{"formula": "Zr4Mo7SeO32", "sg": "P1", "xc": "r2SCANh", "calculated energy band gap [eV]": 4.01}
{"formula": "orthorhombic NdMg5Ni", "sg": "No. 63", "xc": "DFT-r2SCAN", "remark": "4f levels left out", "calculated energy band gap [eV]": 0.00}
{"formula": "orthorhombic YAlGeO5", "sg": "No. 55", "xc": "DFT-r2SCAN", "calculated energy band gap [eV]": 4.95}
{"formula": "triclinic Mg8InSb7F40", "sg": "No. 1", "xc": "DFT-r2SCAN", "calculated energy band gap [eV]": 4.49}
{"formula": "rhombohedral Bi2Se3", "sg": "R-3m", "experiment": "band gap = 0.27 eV (tetradymite, 298 K)", "xc": "DFT-HSE06", "calculated energy band gap [eV]": 0.69}
{"formula": "tetragonal magnesium tantalate (MgTa2O6)", "sg": "No. 136", "experiment": "optical gap = 4.28 eV (at an unstated temperature, from the absorption edge in transmission, on a single crystal)", "xc": "DFT-HSE06", "calculated energy band gap [eV]": 4.47}
{"formula": "rhombohedral antimony(III) telluride", "experiment": "band gap = 0.26 eV (rhombohedral tetradymite-type, 4.2 K, tunnelling spectroscopy)", "xc": "optB86b-vdW", "calculated energy band gap [eV]": 0.00}
{"formula": "Bi3SbTe6", "sg": "P21/m", "xc": "DFT-HSE06", "calculated energy band gap [eV]": 0.95}
{"formula": "Ag2ZnSiTe4", "sg": "I-42m", "xc": "DFT-HSE06", "calculated energy band gap [eV]": 0.96}
{"formula": "tetragonal Hg17Be15Te32", "sg": "No. 82", "case": "non-spin-polarized", "xc": "HSEsol", "calculated energy band gap [eV]": 1.76}
{"formula": "monoclinic Ca2CdTe3", "sg": "No. 9", "xc": "G0W0 with spin-orbit coupling", "calculated energy band gap [eV]": 3.40}
{"formula": "rhombohedral K2Sn2O3", "sg": "No. 166", "xc": "HSE06+D3", "calculated energy band gap [eV]": 1.54}
{"formula": "hexagonal Ru3Rh", "sg": "No. 194", "xc": "DFT-r2SCAN", "calculated energy band gap [eV]": 0.00}
{"formula": "tetragonal ZnGaAlTe4", "sg": "No. 82", "xc": "DFT-r2SCAN", "calculated energy band gap [eV]": 1.46}
{"formula": "rhombohedral Sr2CuO2Cl", "sg": "No. 166", "xc": "DFT-r2SCAN", "calculated energy band gap [eV]": 2.86}
{"formula": "tetragonal Ag32Zr7TiSe32", "sg": "No. 121", "xc": "HSEsol", "calculated energy band gap [eV]": 1.80}
{"formula": "tetragonal antimony oxysulfide (Sb2OS2)", "sg": "No. 129", "xc": "DFT-HSE06", "calculated energy band gap [eV]": 0.46}
{"formula": "tetragonal Ag8Mg16Al7AsTe32", "sg": "No. 121", "xc": "HSEsol", "calculated energy band gap [eV]": 1.93}
{"formula": "cubic Ta3Zn2N", "sg": "No. 213", "xc": "DFT-r2SCAN", "calculated energy band gap [eV]": 0.00}
{"formula": "monoclinic Cu2ZnSnTeSe3", "sg": "No. 8", "xc": "DFT-HSE06", "calculated energy band gap [eV]": 0.50}
{"formula": "monoclinic SnSiO3", "sg": "No. 13", "xc": "DFT-HSE06", "calculated energy band gap [eV]": 3.51}
{"formula": "rhombohedral InGe6Te8", "sg": "No. 148", "xc": "optB88-vdW", "calculated energy band gap [eV]": 0.00}
{"formula": "monoclinic YIn15Te8Se16", "sg": "No. 8", "xc": "HSEsol", "calculated energy band gap [eV]": 2.23}
{"formula": "Lu11Y12TaO26(O2)11", "sg": "P1", "xc": "DFT-HSE06", "calculated energy band gap [eV]": 5.11}